DFT results

We ran PBEsol on Ba2ZrTiO6 (P4/mmm) (+2% uniaxial strain along [110]) and found that its calculated smallest direct gap is 1.884 eV.

We ran PBEsol on PtNiCu6 (P4/mmm) and found that its bulk modulus K is 198 GPa.

When YNbCS (R3m, rhombohedral) (at 3 GPa) is calculated with r²SCAN+rVV10, the D(E) averaged from about 0.2 eV below to about 0.2 eV above E_F is 0.245 states/eV per atom and the ⟨v_F⟩ is 3.321 10⁵ m/s.

When PbZrO₃ (lead zirconate) (Amm2, orthorhombic) is calculated with PBE, the orientationally averaged effective hole mass (harmonic average) is 0.608 m_e.

When ordered Ba₀.₅Ca₀.₅TiO₃ (P4/mmm, tetragonal) (+1.6% uniaxial strain along [110]) is calculated with r2SCAN, the lattice parameter a is 3.956 angstrom, the length of lattice vector c is 7.817 angstrom, the ρ is 5.012 g cm⁻³, the mean distance to the closest neighbouring atom is 2.108 angstrom, the minimum first-shell coordination distance d_min of Ba is 2.770 angstrom and the maximum first-shell Ba–neighbour separation r_max is 2.857 angstrom.

We ran SevenNet-0 (machine-learned potential) on Ag (silver) and found that its G_H is 15.75 GPa, its polycrystalline Young's modulus (Hill) is 44.67 GPa, its C11 is 104.2 GPa, its C12 is 84.41 GPa and its C44 is 21.49 GPa. In experiments on it, the shear modulus is 28 GPa (fcc), the Young's modulus is 82.7 GPa (fcc), the C11 is 124 GPa (single crystal, 300 K), the C12 is 93.67 GPa (single crystal, 293 K, adiabatic) and the C44 is 44.8 GPa (single crystal, 293 K, ultrasonic).

We ran PBEsol on Ir₂Co₅Ni (C2/m, monoclinic) (+1.6% uniaxial strain along [100], other dimensions held) and found that its D(E) averaged from about 0.2 eV below to about 0.2 eV above E_F is 1.265 states/eV per atom, its spin polarization P close to the Fermi level is -34.58 %, its largest local magnetic moment (spin contribution) is 1.801 μ_B, its strain energy E_s is 3.910 meV per atom and its applied uniaxial stress (σ > 0 for tension) is 6.889 GPa.

When In3GaP4 (P-43m) is calculated with PBEsol, the Poisson's ratio from the Hill-averaged bulk and shear moduli is 0.282, the Vickers hardness (empirical model) is 5.421 GPa, the aggregate compressional wave velocity V_P is 5.037 km/s, the transverse acoustic velocity v_T in polycrystalline form is 2.776 km/s and the Debye temperature from elastic constants is 319.4 K.

We ran SevenNet-l3i5 (machine-learned potential) on Zn₆WTeN₈ (Pm, monoclinic) (+1.2% uniaxial strain along [001]) and found that its strain energy E_s is 0.844 meV per atom and its applied uniaxial stress (σ > 0 for tension) is 1.770 GPa.

We ran PBE+D3(BJ) on ordered AlSe₀.₇₅S₀.₂₅ (P3m1, trigonal) (-1.5% biaxial strain in the (0001) plane, other dimensions held) and found that its mean distance to the closest neighbouring atom is 2.403 angstrom, its minimum first-shell coordination distance d_min of Se is 2.425 angstrom and its maximum first-shell Se–neighbour separation r_max is 2.426 angstrom.

We ran PBEsol on ordered In₀.₅Al₀.₅P (P4̄m2, tetragonal) (+1% uniaxial strain along [001]) and found that its strain energy E_s is 0.471 meV per atom and its applied uniaxial stress (σ > 0 for tension) is 0.680 GPa.

We ran WC on 6H-germanium carbide (started as P63mc) (remark: doubtful: it includes the strain energy of another functional's geometry) and found that its structural energy difference relative to the P3m1 form is -0.57 meV per atom.

We ran SevenNet-0 (machine-learned potential) on CoV₂ (Fm3̄m, cubic) and found that its lowest ω_opt(Γ) (< 0 if imaginary) is 151.5 1/cm.

We ran PBEsol on fluorite silica and found that its structural energy difference relative to the P1 form is 1053 meV per atom.

We ran PBE on ordered MgGe₀.₅Si₀.₅O₃ (R3, rhombohedral) (+0.5% biaxial strain in the (0001) plane) and found that its calculated smallest direct gap is 4.671 eV.

We ran PBE+D3(BJ) on NbWMo₂Se₈ (Pmm2, orthorhombic) (+1.6% biaxial strain in the (010) plane, other dimensions held) (remark: doubtful) and found that its D(E) averaged from about 0.4 eV below to about 0.4 eV above E_F is 0.257 states/eV per atom.

We ran PBEsol on PbFCl-type BaFI and found that its volume is 27.7 Å³/atom. In experiments on it, the volume is 28.74 Å³/atom (diffraction).

When NaAuH₂O₂ (Pm, monoclinic) is calculated with PBEsol (remark: doubtful), the lattice parameter a is 3.154 angstrom.

We ran PBEsol on ordered Sn₀.₂₅Ge₀.₇₅C (P3m1, trigonal) and found that its calculated band gap is 1.52 eV.

When MnI₂ (manganese(II) iodide) (C2/m, monoclinic) (+1.2% uniaxial strain along [010]) is calculated with rev-vdW-DF2, the orientationally averaged effective hole mass (harmonic average) is 0.679 m_e, the largest local magnetic moment (spin contribution) is 4.299 μ_B, the strain energy E_s is 0.604 meV per atom and the applied uniaxial stress (σ > 0 for tension) is 0.502 GPa. Experiment gives unstrained MnI2 (CdI2 type, P-3m1) an ordered moment of 4.6 μB (for Mn, helimagnetic phase).

We ran PET-OMat-S (machine-learned potential) on alpha-zirconium monosilicide (Pnma, orthorhombic) (+3.38% shear strain between [010] and [100]) and found that its strain energy E_s is 8.437 meV per atom and its τ is 4.525 GPa.

When Pb₂TiRuO₆ (Pmm2, orthorhombic) (+1.6% biaxial strain in the (001) plane, other dimensions held) is calculated with r2SCAN (remark: doubtful: the k-mesh, or the interpolation on it, may be too coarse), the D(E) averaged from about 0.2 eV below to about 0.2 eV above E_F is 0.136 states/eV per atom and the spin polarization P close to the Fermi level is -81.89 %.

When cubic perovskite barium stannate (started as Amm2) is calculated with GW (G₀W₀@PBE), the calculated smallest direct gap is 2.510 eV. Experimentally, it has a smallest direct gap of 3.1 eV (cubic perovskite, single crystal, optical transmission).

When stannite copper cadmium tin selenide (I4̄2m, tetragonal) (at 4 GPa) is calculated with PET-OMat-S (machine-learned potential), the volume is 23.7 Å³/atom. Experiment gives Cu2CdSnSe4 (I-42m) at ambient pressure a volume of 24.26 Å³/atom (diffraction).

We ran GW (G₀W₀@PBE) on Ba2AlTaO6 (P4/mmm) and found that its calculated band gap is 2.50 eV.

When ordered Hf₀.₅Zr₀.₅O₂ (Pc, monoclinic) (+2% uniaxial strain along [010], other dimensions held) is calculated with LDA, the calculated band gap is 3.78 eV.

When NbHfO₄ (Cmmm, orthorhombic) (at 8 GPa) is calculated with PBEsol, the lattice parameter a is 6.706 angstrom, the lattice parameter b is 6.823 angstrom, the length of lattice vector c is 3.070 angstrom, the ρ is 7.928 g cm⁻³, the mean distance to the closest neighbouring atom is 2.024 angstrom and the mean distance d_avg of the 6 nearest atoms from the Nb site is 2.034 angstrom.

We ran PBE on LaYAlGaO₆ (R3, rhombohedral) (+1.5% biaxial strain in the (0001) plane) and found that its calculated smallest direct gap is 4.156 eV.

When CoSb2 (Pnnm) (+2% uniaxial strain along [010]) is calculated with PBEsol, the D(E) averaged from about 0.2 eV below to about 0.2 eV above E_F is 0.314 states/eV per atom, the strain energy E_s is 5.570 meV per atom and the applied uniaxial stress (σ > 0 for tension) is 4.528 GPa.

When Al₃AsSb₂ (P3m1, trigonal) is calculated with PBEsol, the C33 is 121.5 GPa, the C44 is 24.53 GPa, the Poisson's ratio from the Hill-averaged bulk and shear moduli is 0.277, the Vickers hardness (empirical model) is 4.611 GPa, the aggregate compressional wave velocity V_P is 4.914 km/s and the transverse acoustic velocity v_T in polycrystalline form is 2.731 km/s.

We ran r2SCAN on LiMnVF₆ (P4₂nm, tetragonal) (-0.75% biaxial strain in the (110) plane) and found that its volume is 11.3 Å³/atom. As measured, unstrained LiMnVF6 (P42nm) has a volume of 11.72 Å³/atom (293 K, diffraction).

When InGaO₃ (Cm, monoclinic) (+1% uniaxial strain along [010]) is calculated with PBEsol, the maximum first-shell Ga–neighbour separation r_max is 2.093 angstrom and the mean ε_trans is -0.264 %.